Calculated properties

With HSE06@PBE, we obtain for HfSn4Se10 (P-3m1) a theoretical minimum direct band gap of 1.608 eV.
Calculations on delafossite ScCuO2 (R-3m) with GW (G0W0@r²SCAN) yield a theoretical minimum direct band gap of 3.423 eV. Measurements on ScCuO2 (R-3m) find an optical gap of 3.88 eV (3-layer polytype, powder, UV-vis absorption spectra).
Calculations on C<sub>18</sub>H<sub>14</sub>O<sub>2</sub>S<sub>2</sub> (P-1) (P = 4 GPa) with rVV10 yield a theoretical minimum direct band gap of 0.925 eV.
With WC, we obtain for PbTe (P63/mmc) a theoretical minimum direct band gap of 1.027 eV. In experiments on PbTe (rocksalt, Fm-3m), the smallest direct gap is 0.32 eV (300 K, direct).
With BLYP+D3(BJ), we obtain for In<sub>4</sub>Ga<sub>2</sub>Se<sub>5</sub>S (P3m1) a theoretical minimum direct band gap of 0.582 eV.
Calculations on ZrS<sub>2</sub>I<sub>2</sub> (P-1) ((001) in-plane biaxial strain of +0.5%) with r²SCAN+D3(BJ) yield a theoretical minimum direct band gap of 1.519 eV.
With vdW-DF-C09, we obtain for Fe<sub>3</sub>AlInSi<sub>3</sub> (P-1) a theoretical minimum direct band gap of 0.164 eV.
Calculations on B<sub>6</sub>P<sub>5</sub>As (Cm) (sheared by +2.25% between the [001] and [010] axes) with PBEsol yield a theoretical minimum direct band gap of 1.254 eV.
With HSE06, we obtain for ZnSe (P42/mnm) (+0.75% biaxial strain in the (100) plane) a theoretical minimum direct band gap of 2.398 eV, a hole effective mass (harmonic mean over directions) of 0.412 mₑ, an energy difference ΔE with respect to the unstrained lattice of 0.719 meV/atom and an average in-plane stress (tensile positive) of 0.679 GPa. Experiment gives unstrained ZnSe (sphalerite, F-43m) a band gap of 2.58 eV (at Γ). Experiment gives unstrained ZnSe (zincblende, F-43m) a hole mass of 0.6 m_e (300 K).
With PBEsol, we obtain for K<sub>4</sub>Mg<sub>2</sub>SnSi (Amm2) (remark: doubtful: the gap is so narrow that the bands may be crossed or inverted) a theoretical minimum direct band gap of 0.389 eV.
Calculations on C2H4P4 (Cc) (at 3 GPa) with vdW-DF3-opt1 yield a theoretical minimum direct band gap of 1.464 eV.
With HSE06, we obtain for GeSnSSe (Pmm2) a theoretical minimum direct band gap of 1.086 eV.
With mTASK, we obtain for C4S6 (P21/c) (-1% biaxial strain in the (010) plane) a theoretical minimum direct band gap of 2.560 eV.
With rMS-RPBEl, we obtain for SrCr<sub>2</sub>O<sub>5</sub> (P2<sub>1</sub>/m) a theoretical minimum direct band gap of 0.312 eV.
Calculations on C<sub>22</sub>H<sub>10</sub>Cl<sub>4</sub>N<sub>2</sub> (P-1) (P = 1.5 GPa) with BEEF-vdW yield a theoretical minimum direct band gap of 1.323 eV.
With GFN1-xTB (tight binding), we obtain for Ag<sub>5</sub>FCl<sub>4</sub> (I4/mmm) ((001) biaxial strain, ε<sub>∥</sub> = +2.4%, ε<sub>⊥</sub> = 0) a theoretical minimum direct band gap of 2.019 eV.
Calculations on K<sub>2</sub>LiAg<sub>3</sub>V<sub>2</sub>O<sub>8</sub> (P-4) with evGW0@PBEsol yield a theoretical minimum direct band gap of 3.504 eV.
With evGW@r²SCAN, we obtain for C<sub>6</sub>H<sub>8</sub>Al<sub>2</sub>O<sub>4</sub> (P-1) (uniaxial strain ε = +1% along [001]) a theoretical minimum direct band gap of 6.277 eV.
With GLLB-SC, we obtain for Mg2Pb2P3As (C2) (on the lattice of Mg2Sn2P3As) a theoretical minimum direct band gap of 1.203 eV.
Calculations on monoclinic barium bismuth oxide (C2/m) (P = 3 GPa) with HISS yield a theoretical minimum direct band gap of 2.696 eV.
With HSE06+D3, we obtain for InSiTe3 (P-31m) (+0.5% biaxial strain in the (0001) plane) a theoretical minimum direct band gap of 1.320 eV, an energy difference ΔE with respect to the unstrained lattice of 0.468 meV/atom and an average in-plane stress (tensile positive) of 0.480 GPa.
With HSE06, we obtain for Na<sub>3</sub>Mn<sub>2</sub>BiO<sub>6</sub> (C2) a theoretical minimum direct band gap of 2.421 eV and a largest on-site spin moment of 3.748 μB.
Calculations on SrPdCl6 (R-3m) with r²SCAN0 yield a theoretical minimum direct band gap of 2.817 eV.
Calculations on C<sub>14</sub>H<sub>10</sub>N<sub>2</sub> (P2<sub>1</sub>/c) (P = 2 GPa) with HSE06+D3(BJ) yield a theoretical minimum direct band gap of 3.321 eV.